First-principles data

| crystal | space group | case | expt. | functional | calculated minimum direct band gap [eV] |
|---|---|---|---|---|---|
| Sn2P2Se6 | P21/c | on the r2SCAN+rVV10 structure | band gap = 1.73 eV (single crystal) | G0W0@HSE06 | 2.24 |
| chalcopyrite manganese germanium diarsenide | - | - | - | r2SCAN+rVV10 | 1.42 |
| Na2In2GeSe6 | Cc | after r2SCAN+rVV10 structural relaxation | band gap = 2.47 eV (powder, UV-vis-NIR diffuse reflectance) | G0W0@r2SCAN | 3.04 |
| δ-NaAsSe2 | - | after r2SCAN+rVV10 structural relaxation | NaAsSe2 (Pc): band gap = 1.75 eV (powder, optical absorption edge) | HISS | 1.81 |
| γ-Ge3N4 | Fd-3m | on the r2SCAN structure | - | G0W0@r2SCAN | 3.66 |
| Bi12TiO20 | I23 | r2SCAN-optimized structure | - | TASK | 4.15 |
| Gd4GaSbS9 | Aea2 | - | band gap = 2.41 eV (orthorhombic) | revPBE+D3 | 1.73 |
| wurtzite aluminum nitride | - | - | band gap = 6.2 eV (2H, 300 K) | OFR2 | 4.24 |
| RbBa2P5O15 | Pc | - | - | HSEsol | 7.20 |
| FeOCl | Pmmn | - | - | r2SCAN+U+rVV10 | 2.16 |
| vacancy-ordered double perovskite rubidium hexabromotellurate | - | after r2SCAN+rVV10 structural relaxation | - | G0W0@r2SCAN | 3.65 |
| tetragonal TlSe | I4/mcm | on the r2SCAN+rVV10 structure | smallest direct gap = 1.05 eV (along c, polarised optical measurement) | G0W0@r2SCAN | 1.33 |
| demicheleite-(I) (BiSI) | Pnma | on the r2SCAN+rVV10 structure | smallest direct gap = 1.63 eV (room-temperature photoluminescence peak) | HISS | 2.79 |
| Ba2InSbSe5 | Cmc2_1 | after r2SCAN+rVV10 structural relaxation | - | r2SCAN0 | 2.88 |
| CaSnSiO5 | C2/c | - | - | PBE0 | 6.21 |
| cubic cadmium indium sulfide | - | r2SCAN-optimized structure | smallest direct gap = 2.47 eV (300 K, photovoltaic effect) | G0W0@r2SCAN | 2.49 |
| marcasite-type ruthenium diphosphide | Pnnm | - | - | RPBE | 0.94 |
| CsB3O5 | P212121 | - | optical gap = 7.42 eV (absorption edge) | r2SCAN | 6.10 |
| thallium vanadium sulfide | I-43m | after r2SCAN+rVV10 structural relaxation | band gap = 1.8 eV | G0W0@r2SCAN | 2.90 |
| Tl4Ta2S11 | P-1 | - | - | HSE06+D3 | 2.13 |
| pyrite-type manganese diselenide | - | - | - | LAK | 0.95 |
| K3Nb2AsSe11 | Cc | - | - | LAK | 1.70 |
| alpha-strontium metatantalate | - | - | band gap = 4.4 eV (orthorhombic) | r2SCAN0 | 5.99 |
| scheelite-type SrMoO4 | I41/a | on the r2SCAN structure | - | HISS | 5.97 |